Computed values

* Ru4LaSb12 [Im-3, no. 204]: DFT-PBEsol elastic constant C33 211 GPa, elastic constant C44 41.8 GPa, elastic constant C66 41.8 GPa
* Ba4Ru3O10 [Cmce]: DFT-r2SCAN elastic constant C33 160 GPa, elastic constant C44 51.4 GPa, elastic constant C66 44.3 GPa
* fcc palladium: RPBE elastic constant C33 175 GPa, elastic constant C44 66.6 GPa, elastic constant C66 66.6 GPa [measured: C44 71.6 GPa (single crystal, 298 K)]
* CrPdO2 delafossite: r2SCAN+U elastic constant C33 546 GPa, elastic constant C44 47.3 GPa, elastic constant C66 76.7 GPa
* CsCl-type thallium bromide: DFT-PBEsol elastic constant C33 43.5 GPa, elastic constant C44 10.3 GPa, elastic constant C66 10.3 GPa [measured: C44 7.57 GPa (cubic, single crystal, 298 K)]
* terbium phosphate (TbPO4) [I41/amd, no. 141]: B3LYP elastic constant C33 366 GPa, elastic constant C44 71.3 GPa, elastic constant C66 18.3 GPa
* GdCOB (Ca4GdO(BO3)3) [Cm, no. 8]: vdW-DF3-opt2 elastic constant C33 162 GPa, elastic constant C44 27.4 GPa, elastic constant C66 50.9 GPa
* alpha-Zr [P63/mmc]: SCAN elastic constant C33 165 GPa, elastic constant C44 29.7 GPa, elastic constant C66 44.0 GPa [measured: C33 165.17 GPa (hcp, single crystal, 298 K), C44 32.14 GPa (hcp, single crystal, 298 K), C66 36 GPa (hexagonal, single crystal)]
* alpha-tungsten monoboride [I41/amd, no. 141]: optB88-vdW elastic constant C33 556 GPa, elastic constant C44 208 GPa, elastic constant C66 235 GPa
* rutile cobalt(II) fluoride: optB86b-vdW elastic constant C33 191 GPa, elastic constant C44 33.3 GPa, elastic constant C66 85.1 GPa
* LaPdBi [F-43m]: rev-vdW-DF2 elastic constant C33 131 GPa, elastic constant C44 28.5 GPa, elastic constant C66 28.5 GPa
* AlNb2C MAX phase [P63/mmc, no. 194]: vdW-DF3-opt2 elastic constant C33 300 GPa, elastic constant C44 143 GPa, elastic constant C66 112 GPa
* tetragonal tungsten disilicide [I4/mmm, no. 139]: rev-vdW-DF2 elastic constant C33 531 GPa, elastic constant C44 199 GPa, elastic constant C66 202 GPa [measured: C33 552.3 GPa, C44 211.6 GPa, C66 217.5 GPa]
* chromium gallium carbide (Cr2GaC) [P63/mmc, no. 194]: DFT (LDA) elastic constant C33 393 GPa, elastic constant C44 156 GPa, elastic constant C66 138 GPa
* Gd3Ga5O12 garnet: vdW-DF2 elastic constant C33 228 GPa, elastic constant C44 75.9 GPa, elastic constant C66 75.9 GPa [measured: C44 90.2 GPa (ultrasonic velocities)]
* delta′-LiAl3 [Pm-3m]: LAK elastic constant C33 162 GPa, elastic constant C44 49.9 GPa, elastic constant C66 49.9 GPa
* zincblende cadmium telluride [F-43m, no. 216]: revPBE+D3 elastic constant C33 49.3 GPa, elastic constant C44 16.7 GPa, elastic constant C66 16.7 GPa [measured: C44 19.94 GPa (zincblende, 298 K)]
* B1 lithium bromide: r2SCAN+rVV10 elastic constant C33 53.8 GPa, elastic constant C44 22.1 GPa, elastic constant C66 22.1 GPa [measured: C44 19.1 GPa (single crystal, 298 K)]
* 1T-vanadium diselenide: DFT (LDA) elastic constant C33 45.3 GPa, elastic constant C44 23.6 GPa, elastic constant C66 68.1 GPa
* CuMnO2 [C2/m]: AM05 elastic constant C33 369 GPa, elastic constant C44 29.3 GPa, elastic constant C66 38.4 GPa
* hexagonal hafnium diboride: r2SCAN+D4 elastic constant C33 466 GPa, elastic constant C44 276 GPa, elastic constant C66 284 GPa
* rocksalt calcium telluride [Fm-3m, no. 225]: HSEsol elastic constant C33 94.3 GPa, elastic constant C44 20.3 GPa, elastic constant C66 20.3 GPa
* scheelite-type barium tungstate: revTPSS elastic constant C33 77.8 GPa, elastic constant C44 25.7 GPa, elastic constant C66 33.2 GPa
* B20 cobalt monosilicide [P213, no. 198]: vdW-DF-cx elastic constant C33 393 GPa, elastic constant C44 126 GPa, elastic constant C66 126 GPa [measured: C44 115.9 GPa (single crystal, 300 K)]